Simulation summary

Q: What does the study of a defect (r2SCAN+rVV10, against HSE06's band edges) give for aluminum at an interstitial site in chalcopyrite CdSnSb2?
A: The defect's formation energy in mid-gap, under the growth that favours it is 1.89 eV and the interstitial's formation energy in mid-gap, from its element is 1.47 eV.

Task: estimate the the study of a defect in HSE06 (with r2SCAN+rVV10's lattice and size correction) result for bismuth substituting for germanium in triclinic ordered GeSe0.25S0.75 (space group P-1).
Answer: defect's donor level by HSE06, below the conduction-band bottom 0.40 eV, defect's acceptor level by HSE06, above the valence-band top 1.24 eV and defect's deepest level by HSE06, from the nearer band edge 0.40 eV

Task: estimate the r2SCAN+rVV10 result for tetragonal Co2Al3 (space group I4/mmm).
Answer: volume 12.1 Å³/atom

When NiS (P63/mmc) is measured, the volume is 13.60 Å³/atom (diffraction).
Q: What does r2SCAN give for α-NiS?
A: The volume is 14.0 Å³/atom.

Task: estimate the HSE06 result for monoclinic NdBi2TiNbO9 (space group P21) (remark: 4f levels left out).
Answer: calculated band gap 3.89 eV

Q: What does evGW0 give for Sr4HfO6 (space group R-3c)?
A: The calculated band gap is 6.25 eV.

Task: estimate the the study of a defect (r2SCAN+rVV10, against HSE06's band edges) result for silver at an interstitial site in triclinic ordered Sb2Se0.75S2.25 (space group P-1).
Answer: defect's formation energy in mid-gap, under the growth that favours it 0.47 eV and interstitial's formation energy in mid-gap, from its element 0.47 eV

Task: estimate the r2SCAN result for a single calcium impurity atom in rhombohedral Zr3C2 (space group R-3m).
Answer: heat of solution of Ca 1.78 eV, heat of solution of Ca at saturation 1.78 eV and change of volume by one atom of Ca 5.9 Å³

Task: estimate the r2SCAN result for monoclinic Ag2CdGeTe2Se2 (space group C2).
Answer: calculated band gap 0.48 eV

Task: estimate the r2SCAN result for Zr15O29(TeO3) (space group P1).
Answer: bulk modulus 193 GPa

Q: What does HSE06 give for monoclinic Na3GdI6 (space group C2)?
A: The calculated band gap is 4.11 eV.

Task: estimate the r2SCAN result for six-layer hexagonal BaRuO3.
Answer: shear modulus 62 GPa and Young's modulus 163 GPa

Task: estimate the r2SCAN+rVV10 result for the (20-1) surface plane of monoclinic CuIn3Sb2Te2 (space group Cm).
Answer: surface energy 0.47 J/m2

Task: estimate the r2SCAN result for the (100) surface of MnFe14Si (space group Cmmm).
Answer: surface energy 2.28 J/m2

Q: What does r2SCAN give for rhombohedral CuGeAsS (space group R3m)?
A: The density is 5.04 g/cm³, the energy above competing phases is -18 meV/atom, the cohesive energy is 3.66 eV/atom and the states at Fermi level is 0.03 per eV per atom.

Q: What does G0W0 with the Bethe-Salpeter equation (from r2SCAN) give for Hf3ZrO8 (space group P-1)?
A: The calculated optical gap by G0W0 and the Bethe-Salpeter equation is 5.41 eV, the energy of the lowest direct exciton by G0W0 and the Bethe-Salpeter equation is 5.47 eV and the calculated binding energy of the exciton that the optical gap counts is 0.57 eV.

Task: estimate the r2SCAN result for the (112) surface plane of tetragonal ScMn2B2 (space group I4/mmm).
Answer: work function 4.55 eV

Q: What does r2SCAN+rVV10 give for orthorhombic GaAsSe (space group Pbam)?
A: The net moment is 0.00 μB/atom.

Q: What does r2SCAN give for C15 LaIr2?
A: The spin polarisation of the current, negative for the minority spin is 0.00 %, the lowest plasma frequency of any direction is 2.51 eV, the highest plasma frequency of any direction is 2.51 eV, the resistivity times mean free path is 31.7 10⁻¹⁶ Ω m², the resistivity times mean free path, along the best axis is 31.7 10⁻¹⁶ Ω m² and the resistivity times mean free path, along the worst axis is 31.7 10⁻¹⁶ Ω m².

Q: What does r2SCAN give for the (101) surface of Ba3GeO5 (space group I4/mcm) (remark: may be polar)?
A: The surface energy is 1.01 J/m2.

Task: estimate the r2SCAN result for tetragonal Ag2GaBS4 (space group I-4).
Answer: calculated band gap 2.09 eV

Task: estimate the DD-r2SCANH with spin-orbit coupling result for defect stannite HgIn2Te4.
Answer: excess of the least direct gap over the band gap by DD-r2SCANH 0.00 eV

Task: estimate the r2SCAN+rVV10 result for monoclinic CoNiSb6 (space group C2/m).
Answer: net moment 0.00 μB/atom

Task: estimate the r2SCAN result for rhombohedral Zr30PtSn18Si5 (space group R-3m).
Answer: density 7.51 g/cm³, energy above competing phases 5 meV/atom, cohesive energy 5.56 eV/atom and states at Fermi level 0.56 per eV per atom